Q: What does PBEsol give for ScCoBC (No. 6) (ordered, space group Pm, 100% unlike pairs)?
A: The formation energy from the elements is -0.39 eV atom⁻¹.

Q: What does PET-OMat-S (machine-learned potential) give for ZrTa5Si4 (No. 83)?
A: The formation energy from the elements is -0.61 eV atom⁻¹.

Q: What does r2SCAN give for Li2Al2SiS6 (Cc)?
A: The formation energy from the elements is -1.28 eV atom⁻¹.

Q: What does RPA@r2SCAN give for B4P2AsSb (P3m1)?
A: The formation energy from the elements is -0.11 eV atom⁻¹.

Task: estimate the optB88-vdW result for Nb5IrGa2 (No. 139) (remark: doubtful: it includes the strain energy of another functional's geometry).
Answer: formation energy from the elements -0.18 eV atom⁻¹

Task: estimate the PBEsol result for AuBiCo6In4 (P3m1).
Answer: formation energy from the elements 0.22 eV atom⁻¹

Task: estimate the MS-B86bl result for IrRhIn4 (No. 123).
Answer: formation energy from the elements -0.23 eV atom⁻¹

Q: What does r2SCAN give for In2Ga2PSb3 (No. 156)?
A: The formation energy from the elements is -0.17 eV atom⁻¹.

Q: What does PBEsol give for KRhAu3C6N6 (No. 149)?
A: The formation energy from the elements is 0.27 eV atom⁻¹.

Q: What does MACE-MPA-0 (machine-learned potential) give for Zr6TiV3Ag2 (No. 107)?
A: The formation energy from the elements is 0.06 eV atom⁻¹.

Q: What does MACE-MPA-0 (machine-learned potential) give for RhCo2Pt2 (No. 12)?
A: The formation energy from the elements is -0.04 eV atom⁻¹.

Task: estimate the HSE06+D3(BJ) result for C18H12N2O2 (No. 2).
Answer: formation energy from the elements -0.12 eV atom⁻¹

Task: estimate the r2SCAN result for MnTaMoIr (No. 216) (remark: doubtful).
Answer: formation energy from the elements -0.33 eV atom⁻¹

Q: What does r2SCAN+rVV10 give for Mg2GeSiO6 (No. 9) (remark: doubtful: it includes the strain energy of another functional's geometry)?
A: The formation energy from the elements is -2.78 eV atom⁻¹.

Task: estimate the SevenNet-l3i5 (machine-learned potential) result for SrY2F8 (P4/mmm).
Answer: formation energy from the elements -4.07 eV atom⁻¹

Q: What does PET-OMAD-S (machine-learned potential) give for NbMoSnC (No. 164)?
A: The formation energy from the elements is -0.29 eV atom⁻¹.

Task: estimate the HSE06 result for YCuS2 (No. 12).
Answer: formation energy from the elements -1.62 eV atom⁻¹

Q: What does PET-OMat-S (machine-learned potential) give for hexagonal NbB2?
A: The formation energy from the elements is -0.69 eV atom⁻¹.
Experiment gives NbB2 (P6/mmm) a formation enthalpy of -181 kJ/mol (298 K, direct synthesis calorimetry).

Q: What does vdW-DF3-opt1 give for Sc4PtAuAg6 (No. 107)?
A: The formation energy from the elements is -0.54 eV atom⁻¹.

Task: estimate the WC result for Fe3InSn2 (No. 191) (remark: not the ground state).
Answer: formation energy from the elements -0.05 eV atom⁻¹

Task: estimate the MACE-MPA-0 (machine-learned potential) result for Ga4Al2AsSb5 (No. 5).
Answer: formation energy from the elements -0.19 eV atom⁻¹

Q: What does SevenNet-l3i5 (machine-learned potential) give for ZrNH (No. 93)?
A: The formation energy from the elements is -0.80 eV atom⁻¹.

Task: estimate the PBEsol result for Y2Pt10Al3Ga (No. 38).
Answer: formation energy from the elements -1.02 eV atom⁻¹

Q: What does r2SCAN+D4 give for Ga2InPAs2 (No. 156) (remark: doubtful: it includes the strain energy of another functional's geometry)?
A: The formation energy from the elements is -0.40 eV atom⁻¹.